{"compound": "stishovite (SiO2)", "space_group": "P42/mnm", "system": "F substituting for O, 12.5% F", "method": "r²SCAN", "calculated largest energy gap near the Fermi level [eV]": 3.622, "calculated energy separation between the highest filled and lowest empty states [eV]": 0.000, "measured": "undoped SiO2 (P42/mnm): optical gap 8.75 eV (single crystal, 290 K, optical absorption threshold)"}
{"compound": "TaNbAl6", "space_group": "C2/m, monoclinic", "system": "neutral aluminum monovacancy (next to 8 Al, 3 Nb and 1 Ta), calculated in a cell of 24 atoms", "method": "GGA-PBEsol", "mean density of states in a window of roughly ±0.4 eV centred on E_F [states/eV per atom]": 0.387}
{"compound": "C40 NbSi2", "space_group": "P6222", "system": "(0001) surface, 8.8 Å film", "method": "GGA-PBE", "E_vac − E_F [eV]": 4.13, "measured": "NbSi2 (P6222): work function 4.34 eV"}
{"compound": "Al2AsSb", "space_group": "P-4m2, tetragonal", "method": "GGA-PBEsol", "electron band mass [m_e]": 0.13}